| formula | space group | case | experiment | method | remark | result |
|---|---|---|---|---|---|---|
| Na6AsPO8 | P23 | at 7.5 GPa | - | PBE | - | effective mass of electrons 0.47 m_e |
| Y3GaP4 | Pm-3m | - | - | PBEsol | without LO-TO splitting | top zone-centre optical mode 304 cm^-1 |
| NiFe | R-3m | -1% axial strain in the [11-20] direction | - | MACE-MPA-0 (machine-learned potential) | - | total energy per atom referenced to zero strain 0.633 meV per atom; uniaxial tensile stress (negative in compression) -1.810 GPa |
| Sc2TiSiO7 | Cm | +1% uniaxial strain along [100], other dimensions held | - | PBEsol | - | theoretical Eg 4.06 eV |
| MoOs2Al | Fm-3m | - | - | LDA | without LO-TO splitting | top zone-centre optical mode 321 cm^-1 |
| CeAlGe | I41md | - | a = 4.285, c = 14.702 Å (powder X-ray diffraction) | PBEsol | - | unit-cell parameter a 4.193 Å; lattice parameter c 14.73 Å; calculated density 6.148 g/cc; mean NN distance 2.692 Å; shortest Al–neighbor distance in the first coordination shell 2.437 Å; maximum distance from Al to its first-shell neighbors 2.440 Å |
| ZrNbN2 | P4/mmm | under biaxial strain of +3.6% in the (001) plane, other dimensions fixed | - | r²SCAN | without LO-TO splitting | top zone-centre optical mode 474 cm^-1 |
| TiBiO3 | R-3 | - | - | PBE+D3(BJ) | - | theoretical Eg 0.78 eV |
| LiCd2Al2 | P4/nmm | - | - | PBEsol | - | formation energy from the elements 0.09 eV per atom |
| CuInSe2 | P3m1 | - | CuInSe2 (I-42d): highest zone-centre phonon = 212 cm⁻¹ (unpolarised far-infrared reflectivity) | PBEsol | without LO-TO splitting | top zone-centre optical mode 224 cm^-1 |
| ordered Ga0.4Al0.6Sb | Cm | under biaxial strain of -4.5% in the (001) plane, other dimensions fixed | - | GLLB-SC | - | mh* (harmonic average over directions) 0.175 m_e |
| CuZnO2 | P3m1 | - | - | MACE-MPA-0 (machine-learned potential) | without LO-TO splitting | top zone-centre optical mode 498 cm^-1 |
| ordered In0.1Ga0.1Al0.8As | Cm | (100) biaxial strain, ε = +1% | - | PBE | - | unit-cell parameter a 21.13 Å; lattice constant b 4.135 Å; lattice parameter c 11.65 Å; calculated density 3.902 g/cc; mean NN distance 2.493 Å; shortest As–neighbor distance in the first coordination shell 2.463 Å |
| Sn5Zn3S7Se | P3m1 | fixed Cd5Zn3S7Se cell | - | PBE | - | theoretical Eg 0.00 eV |
| Ni2AuAg | Pmm2 | -3% uniaxial strain along [100] | - | EAM (force field) | - | total energy per atom referenced to zero strain 5.192 meV per atom; uniaxial tensile stress (negative in compression) -4.063 GPa |
| NaNiGeO4 | P212121 | - | - | PBE+U | - | formation energy from the elements -1.63 eV per atom |
| TaNbO5 | Pmc21 | +2.4% biaxial strain in the (010) plane | - | PBEsol | - | static εr 16.1 |
| ScAl5N6 | P3m1 | - | - | PBEsol | doubtful | mh* (harmonic average over directions) 0.977 m_e |
| Ca2LaTaO6 | Pmm2 | - | - | SevenNet-0 (machine-learned potential) | - | formation energy from the elements -2.98 eV per atom |
| OsGe | P213 | -0.8% biaxial strain in the (111) plane | - | PBE | - | atomic volume 15.0 A^3/atom |
| PdNi2Si3 | P4mm | - | - | MACE-MPA-0 (machine-learned potential) | - | atomic volume 12.4 A^3/atom |
| ZnGeAs2 | R3m | - | ZnGeAs2 (chalcopyrite, I-42d): density = 5.32 g/cm³ | PBEsol | - | calculated density 5.285 g/cc; mean NN distance 2.417 Å; unit-cell parameter a 4.015 Å; lattice parameter c 19.44 Å; shortest Zn–X distance (X any atom) 2.381 Å |
| In3Al2GaSe4Te2 | - | sheet, +1.5% uniaxial strain along a shortest lattice vector | - | PBEsol | - | unit-cell parameter a 4.025 Å; lattice constant b 20.41 Å; mean NN distance 2.531 Å; thickness t measured between outermost atomic centres 5.538 Å; shortest Ga–neighbor distance in the first coordination shell 2.435 Å; maximum distance from Ga to its first-shell neighbors 2.606 Å |
| Sc2GaAlO6 | Cm | +3.6% biaxial strain in the (100) plane | - | LDA | - | theoretical Eg^dir 3.489 eV |
| AgO4I | I-42m | under biaxial strain of +1% in the (001) plane, other dimensions fixed | unstrained AgO4I (I41/a): band gap = 1.69 eV (direct) | HSE06 | - | theoretical Eg 1.78 eV |
| ordered Sc0.8Al0.1Ga0.1N | R-3m | - | - | PBE | - | formation energy from the elements -1.61 eV per atom |
| IrCo2NiPt4 | P4/mmm | - | - | LDA | - | density of electronic states g(E) within roughly 0.2 eV on either side of the Fermi level 1.565 states/eV per atom; spin polarisation of the electronic states near the Fermi level -47.18 %; maximum local spin moment 1.685 μB |
| CrCoSb4 | P2/m | - | - | PET-OMat-S (machine-learned potential) | without LO-TO splitting | top zone-centre optical mode 270 cm^-1 |
| CrSe2 | Fd-3m | - | - | r2SCAN+rVV10 | - | formation energy from the elements -0.62 eV per atom |
| Ba3HfZr2O9 | Cmmm | - | - | SevenNet-0 (machine-learned potential) | without LO-TO splitting | top zone-centre optical mode 736 cm^-1 |
| Sn2Si5 | R3m | on the lattice of Ge2Si5 | - | PBEsol | - | density of electronic states g(E) within roughly 0.4 eV on either side of the Fermi level 0.177 states/eV per atom |
| ordered Hf0.75Zr0.25O2 | Amm2 | under biaxial strain of +1.6% in the (001) plane, other dimensions fixed | - | PBE | - | average in-plane normal stress (+ tensile, − compressive) 8.695 GPa |